Computed values

1. Y2PtAuGa4 (space group Amm2): r2SCAN 4d-projected electron count per Y site in the occupied bands 2.1, occupied Y 4d band center relative to the Fermi level -2.84 eV, 5d-projected electron count per Pt site in the occupied bands 8.9, occupied Pt 5d band center relative to the Fermi level -3.80 eV, 5d-projected electron count per Au site in the occupied bands 9.4, occupied Au 5d band center relative to the Fermi level -5.66 eV
2. TaNiRhCu (space group I-4m2): r2SCAN volume-specific absorption cross-section σ_abs/V of a small sphere in H₂O (400–700 nm) 10 μm²/μm³, volume-specific absorption cross-section σ_abs/V of a small sphere in H₂O (700–1350 nm) 3.9 μm²/μm³
3. La2Mg4PtAg (space group Amm2): r2SCAN calculated E_gap 0.00 eV
4. NiPdSi2 (space group P21/m): r2SCAN imaginary part of the dielectric constant due to interband transitions at 0.5 eV 26, imaginary part of the dielectric constant due to interband transitions at 0.75 eV 18, imaginary part of the dielectric constant due to interband transitions at 1 eV 18, imaginary part of the dielectric constant due to interband transitions at 1.25 eV 15, imaginary part of the dielectric constant due to interband transitions at 1.5 eV 15, imaginary part of the dielectric constant due to interband transitions at 2 eV 18
5. LaMg2Ag3 (space group P4/mmm): r2SCAN unscreened plasma frequency 5.65 eV, RMS Fermi velocity 7.12 ×10⁵ m/s, ρ0 × λ 12.0 ×10⁻¹⁶ Ω m², smallest principal plasma frequency 4.43 eV, plasma frequency along the direction where it is highest 6.17 eV, product of resistivity and electron mean free path along the most favourable axis 10.3 ×10⁻¹⁶ Ω m²
6. Fe2MnGa (space group Immm): r2SCAN imaginary part of the dielectric constant due to interband transitions at 0.5 eV 56, imaginary part of the dielectric constant due to interband transitions at 0.75 eV 42, imaginary part of the dielectric constant due to interband transitions at 1 eV 23, imaginary part of the dielectric constant due to interband transitions at 1.25 eV 22, imaginary part of the dielectric constant due to interband transitions at 1.5 eV 18, imaginary part of the dielectric constant due to interband transitions at 2 eV 14
7. Sr3ZnAl4O10 (space group Pca21): r2SCAN mean Sr Bader volume 17.1 Å3, mean Zn Bader volume 11.1 Å3, mean Al Bader volume 3.5 Å3, mean O Bader volume 17.2 Å3
8. rhodium diselenide (space group Pnma): r2SCAN DOS(EF) 0.16 per eV per atom
9. MgMnSb2S4Br2 (space group C2/m): r2SCAN+rVV10 unsigned quadrupole coupling constant (QCC) of Mn 25.5 MHz, highest ν_NQR(Mn) 7.61 MHz, principal component of the electric field gradient at the antimony site -20.9 ×10²¹ V/m², asymmetry parameter η of the Sb EFG tensor 0.09, unsigned quadrupole coupling constant (QCC) of Sb 275 MHz, highest ν_NQR(Sb) 82.2 MHz
10. Ba2SrAg6 (space group P6/mmm): r2SCAN real part of the dielectric constant at a wavelength of 633 nm -8.2, optical dielectric constant (imaginary part, 633 nm) 13
11. ScRhCuZn (space group F-43m): r2SCAN unscreened plasma energy of the conduction electrons 5.77 eV, position of the lowest plasmon resonance 13.37 eV, plasmonic figure of merit −ε′/ε″ at 633 nm 0.24, solar absorptance of an opaque sample 37 %, luminous transmittance T_lum for a 10 nm thin film 39 %, interband ε2 averaged over 800–2500 nm 34
12. C8H6ClN3O (space group P-1): r2SCAN+rVV10 effective mass of electrons at an angle of 8° to the crystallographic b axis 1.8 m0, mn* at 9° to the bc-plane normal 5.5 m0, effective mass of electrons at an angle of 6° to the normal of the ab plane 27 m0
13. Y2GeTe (space group R-3m): r2SCAN+rVV10 shear modulus 43.5 GPa, modulus of elasticity in tension 107 GPa, lateral contraction ratio ν 0.23, theoretical density 5.72 g/cc, K 65.9 GPa, universal anisotropy factor AU 0.68
14. Sc4Ag3Au2 (space group P-3m1): r2SCAN imaginary part of the dielectric constant due to interband transitions at 0.5 eV 89, imaginary part of the dielectric constant due to interband transitions at 0.75 eV 61, imaginary part of the dielectric constant due to interband transitions at 1 eV 45, imaginary part of the dielectric constant due to interband transitions at 1.25 eV 25, imaginary part of the dielectric constant due to interband transitions at 1.5 eV 17, imaginary part of the dielectric constant due to interband transitions at 2 eV 9.6
15. TiPdCuAl (space group F-43m): r2SCAN stiffness matrix element C11 186 GPa, stiffness matrix element C12 149 GPa, stiffness matrix element C44 95.7 GPa
16. CaGa2Al (space group Pnma): r2SCAN shear modulus 41.2 GPa, modulus of elasticity in tension 100 GPa, lateral contraction ratio ν 0.22, theoretical density 4.07 g/cc, K 59.4 GPa, universal anisotropy factor AU 0.27
17. Y6GeSe4 (space group Cmcm): HSE06 calculated E_gap 0.00 eV
18. ZrTaTe4 (space group P-3m1): r2SCAN+rVV10 mean Zr Bader volume 14.7 Å3, mean Ta Bader volume 16.3 Å3, mean Te Bader volume 35.5 Å3
19. Sc3(SeO3)4F (space group P63): r2SCAN in-plane (ab) hole effective mass 14 m0, hole eff. mass (c direction) 7.9 m0
20. CsRbAuF6 (space group Cm): r2SCAN ΔE_hull 6 meV/atom, cohesion energy 3.20 eV per atom, theoretical density 5.41 g/cc, E_form (SOC) -2.091 eV per atom
21. Fr4NpF10 (space group I4/m): r2SCAN shifted to the HSE06 gap n∞ 1.69, clamped-ion dielectric permittivity ε(∞) 2.85, index of refraction at 589 nm 1.46, long-wavelength refractive-index anisotropy 0.058, refractive-index anisotropy at 589 nm 0.213, direct absorption edge (α = 1 μm⁻¹) 1.75 eV
22. Ba3ZnOs2O9 (space group P63/mmc): r2SCAN me* (∥ ab) 6.3 m0
23. NiZnSn (space group F-43m): r2SCAN shear modulus 40.3 GPa, modulus of elasticity in tension 108 GPa, lateral contraction ratio ν 0.34, theoretical density 7.93 g/cc, K 109 GPa, universal anisotropy factor AU 0.03
24. cadmium(II) telluride (space group R-3m): r2SCAN+rVV10 cell volume per atom 36.9 Å³ per atom; vs experiment: CdTe (F-43m): volume 34.01 Å³/atom (diffraction)